When a neutral missing Sc atom (13-fold site) in Sc9Al3N2 in P-3m1 (supercell of 28 atoms) is calculated with DFT-PBEsol, the DOS within ~0.4 eV of E_F is 0.713 states/eV per atom.
When a neutral missing N atom (site 2 of 4) in ScIn6GaN8 in C2/m (supercell of 32 atoms) is calculated with hybrid DFT (HSE06), the calculated largest gap near E_F is 0.387 eV and the calculated HOMO-LUMO energy gap ΔE_HL is 0.000 eV.
We ran DFT (r2SCAN) on TiAl2 in Cmmm and found that its unit-cell edge length a is 3.916 angstrom, its lattice parameter b is 12.09 angstrom and its unit-cell parameter c is 3.982 angstrom. In the lab, TiAl2 (Cmmm) shows a = 3.959, b = 12.094 Å (diffraction, on the paper's own axes).
We ran DFT-PBEsol on a (100)-oriented surface of KHS in Cmcm (film thickness 9.3 Å) and found that its conduction band minimum below the vacuum level is 1.39 eV.
When a neutral missing Al atom (site 5 of 5) in GaAl5As5Sb in Pm (48-atom host supercell, chemical potentials taken from the elemental phases) is calculated with DFT (r2SCAN), the E_form is 3.97 eV.
We ran PBE0 on an Al-on-Ga substitution in wurtz-stannite AgCd2GaS4 (1 in every 4 substituted) and found that its calculated largest gap near E_F is 2.985 eV and its calculated HOMO-LUMO energy gap ΔE_HL is 2.985 eV. Experimentally, undoped AgCd2GaS4 (Pmn21) has a band gap of 2.15 eV (300 K).
When a neutral V vacancy in V6IrAl in Pm-3 (32-atom cell, from the pure elements) is calculated with MACE-MPA-0 (machine-learned potential), the E_form is 2.61 eV.
We ran DFT (r2SCAN) on Sc4RuPd2Zn in C2/m and found that its unit-cell edge length a is 8.009 angstrom, its lattice parameter b is 4.623 angstrom, its unit-cell parameter c is 8.063 angstrom, its theoretical density is 6.596 g/cm³, its average nearest-neighbor distance ⟨d_NN⟩ is 2.779 angstrom and its mean bond length at the Ru site for 8-fold coordination is 2.795 angstrom.
When a (110)-oriented surface of L10 PtHg (film thickness 8.4 Å) is calculated with WC, the calculated energy band gap is 0.00 eV.
We ran DFT (r2SCAN) on the (100) surface of HfPt8 in I4/mmm (12.6 Å film) and found that its DOS within ~0.2 eV of E_F is 1.048 states/eV per atom.
When InGaAl10N10As2 in P1 is calculated with TM, the DOS within ~0.4 eV of E_F is 0.039 states/eV per atom.
When a thin film exposing the (110) face of Mg2AuAg (ca. 9 Å thick, outermost silver exchanged for cadmium) is calculated with rev-vdW-DF2 (remark: doubtful: the k-mesh, or the interpolation on it, may be too coarse), the workfunction is 4.28 eV.
When GdY3Sc4O12 in Pm is calculated with DFT-PBEsol, the B_0 is 176 GPa.
When the (100) surface of KSnH in Ama2 (9.3 Å film) is calculated with DFT-PBEsol, the surface energy γ is 0.45 J/m2.
When a (101)-oriented surface of Hf5SnSb2 in I4/mcm (film thickness 5.0 Å) is calculated with DFT-PBEsol, the DOS within ~0.2 eV of E_F is 0.960 states/eV per atom.
When YPt2Ni3 in P6/mmm is calculated with DFT (r2SCAN), the elastic stiffness c13 is 103.7 GPa, the elastic stiffness c33 is 350.0 GPa, the elastic stiffness c44 is 69.26 GPa, the maximum local spin moment is 0.643 μB, the Poisson's ratio (Voigt–Reuss–Hill average) is 0.308 and the longitudinal sound velocity v_l (polycrystalline) is 4.848 km s⁻¹.
When a (100)-oriented surface of TaNb2Ge2 in P4/mbm (film thickness 6.8 Å) is calculated with DFT (r2SCAN), the calculated energy band gap is 0.00 eV.
We ran DFT-PBEsol on AgCuIn2S4 in I-42m and found that its elastic stiffness c44 is 29.61 GPa, its Poisson's ratio (Voigt–Reuss–Hill average) is 0.363, its longitudinal sound velocity v_l (polycrystalline) is 4.461 km s⁻¹, its transverse elastic wave velocity in the polycrystal is 2.070 km s⁻¹ and its Θ_D (elastic) is 247.0 K.
We ran hybrid DFT (HSE06) on the (110) surface of Ge2C in I41/amd (11.0 Å film) (remark: doubtful: it includes the strain energy of another functional's geometry) and found that its surface energy γ is 1.41 J/m2.
We ran MACE-MPA-0+D3(BJ) (machine-learned potential) on a neutral Cd antisite on the Sn site (site 3 of 3) in Cd2Sn3ZnO6 in Cm (24-atom host supercell, chemical potentials taken from the elemental phases) and found that its E_form is 1.78 eV.
We ran DFT (r2SCAN) on a (001)-oriented surface of CaGaAl2 in Pnma (film thickness 11.3 Å) and found that its workfunction is 3.75 eV.
When a (010)-oriented surface of MnZnF4 in P21/c (film thickness 9.6 Å) is calculated with LDA+U (remark: not the ground state), the magnetic moment is 0.83 μ_B/atom.
We ran DFT-PBEsol on the (101) surface of LaSc2In3 in P4/mmm (10.3 Å film) and found that its workfunction is 3.51 eV.
When LaPd8In2 in P-1 is calculated with DFT-PBEsol (remark: doubtful: it relaxed to a cell whose proportions differ from the given one's by over 8%), the Θ_D (elastic) is 246.6 K.
When Cu3P2O8 in R3 is calculated with r2SCAN-L (remark: not the ground state), the maximum local spin moment is 0.648 μB. As measured, Cu3P2O8 (P-1) has an ordered moment of 0.68 μB (for Cu).
When Ni2CuIn2 in P-3m1 is calculated with SevenNet-0 (machine-learned potential), the E_f is -0.07 eV atom⁻¹.
When CuAlTeS in P-4 is calculated with PET-MAD-S 1.6+D3(BJ) (machine-learned potential), the modulus of rigidity (Hill average) is 28.61 GPa, the VRH Young's modulus is 75.20 GPa, the elastic stiffness c11 is 90.44 GPa, the elastic stiffness c12 is 56.48 GPa, the elastic stiffness c13 is 55.93 GPa and the elastic stiffness c33 is 90.26 GPa.
When an Y-on-Sr substitution in SrCa3Mg in Pm-3m (1 in every 6 substituted) is calculated with vdW-DF, the DOS within ~0.4 eV of E_F is 1.119 states/eV per atom.
We ran DFT (LDA) on a (110)-oriented surface of TiMnPtAl in F-43m (film thickness 8.5 Å) and found that its maximum local spin moment is 3.886 μB.
When a neutral Pd vacancy (next to 2 Fe and 10 Pd) in FePd7 in Fm-3m (32-atom cell, Fe-rich) is calculated with DFT (r2SCAN), the E_form is 1.30 eV.
When Ba7SrGe4As8 in P1 is calculated with DFT (r2SCAN), the harmonic mean of the directional hole effective masses is 0.686 m_e, the median photon energy of the optical transitions is 3.261 eV and the mixing energy relative to Ba2GeAs2 and Sr2GeAs2 in the P21/c structure is 2.991 meV per atom.
When a neutral missing P atom (next to 3 Ga and 1 In) in InGaP2 in P3m1 (supercell of 36 atoms) is calculated with DFT (LDA) (remark: doubtful), the total magnetization of the cell is 0.240 μB and the maximum local spin moment is 0.042 μB.